## Al4NP2Sb (space group P-4m2, #115)
PBEsol results
E_form: -0.42 eV per atom

## CaMgFe4O6 (space group C2/m, #12)
HSE06 results
E_form: -1.96 eV per atom

## Mg2CdSc6Zn3 (space group Cmmm, #65)
r2SCAN+SOC results
remark: doubtful: it includes the strain energy of another functional's geometry
E_form: -0.29 eV per atom

## half-Heusler TiPtGe (space group F-43m), +1.5% uniaxial strain along [110], other dimensions held
HSE06 results
computed band gap Eg: 1.54 eV

## wurtzite cadmium(II) telluride
r2SCAN results
directionally averaged lattice thermal conductivity κL at 300 K: 5.417 W/mK
basal-plane (⊥ c) lattice thermal conductivity at T = 300 K: 5.270 W/mK
c-axis component of the lattice thermal conductivity tensor at 300 K: 5.711 W/mK
orientation-averaged phonon thermal conductivity at 300 K for isotopically pure material: 5.498 W/mK
expt.: CdTe (F-43m): thermal conductivity = 5.222 W/(m K) (295 K, photopyroelectric diffusivity and effusivity), thermal conductivity = 8 W/(m K) (295 K), thermal conductivity = 6.3 W/(m K)

## Ta2Au (space group Fmmm)
vdW-DF3-opt1 results
density of states N(E) averaged over approximately EF ± 0.2 eV: 0.624 states/eV per atom
⟨vF⟩: 5.076 10⁵ m/s

## BiNbO4 (space group I41/a)
PBEsol results
remark: doubtful: the cell is unstable against strain in DFT
second-order elastic constant C11: 196.5 GPa
second-order elastic constant C12: 136.0 GPa
second-order elastic constant C13: 72.62 GPa
second-order elastic constant C33: 163.2 GPa
second-order elastic constant C44: 25.76 GPa

## Y6As2PSb3 (space group C2/m, #12)
MACE-MPA-0 (machine-learned potential) results
VRH shear modulus G: 42.73 GPa
isotropic Young's modulus in the Voigt–Reuss–Hill (VRH) scheme: 105.7 GPa
ν (Hill average): 0.237
longitudinal wave velocity of the polycrystalline aggregate: 4.728 km/s
transverse sound velocity vt of the polycrystalline aggregate: 2.777 km/s
Debye temperature ΘD from the average sound velocity: 305.6 K

## ZrRhCoAl (space group F-43m)
r2SCAN results
remark: not the ground state
average volume per atom: 14.9 Å³ per atom

## Tl2BaPtO4 (space group I-4m2)
HSE03 results
remark: without LO-TO splitting
ω_max(Γ): 653 cm⁻¹

## SrLaAu2P2 (space group P-3m1, #164)
PET-OMAD-S (machine-learned potential) results
remark: without LO-TO splitting
ω_max(Γ): 256 cm⁻¹

## CrO (chromous oxide) (space group P4_2/mmc, #131)
HSE06 results
remark: not the ground state; doubtful
average volume per atom: 12.3 Å³ per atom

## Li2SrCaAs2 (space group P-3m1, #164)
PBEsol results
computed band gap Eg: 0.82 eV

## YSc2Ga3N6 (space group P-3m1)
r2SCAN results
electron effective mass: 0.34 m_0

## Y2Pt3RhAl2 (space group P3m1)
PBEsol results
second-order elastic constant C33: 188.0 GPa
second-order elastic constant C44: 54.39 GPa
ν (Hill average): 0.341
longitudinal wave velocity of the polycrystalline aggregate: 4.400 km/s
transverse sound velocity vt of the polycrystalline aggregate: 2.163 km/s
Debye temperature ΘD from the average sound velocity: 275.7 K

## CuAlSeTe (space group Cc, #9)
PBEsol results
bulk elastic modulus: 65 GPa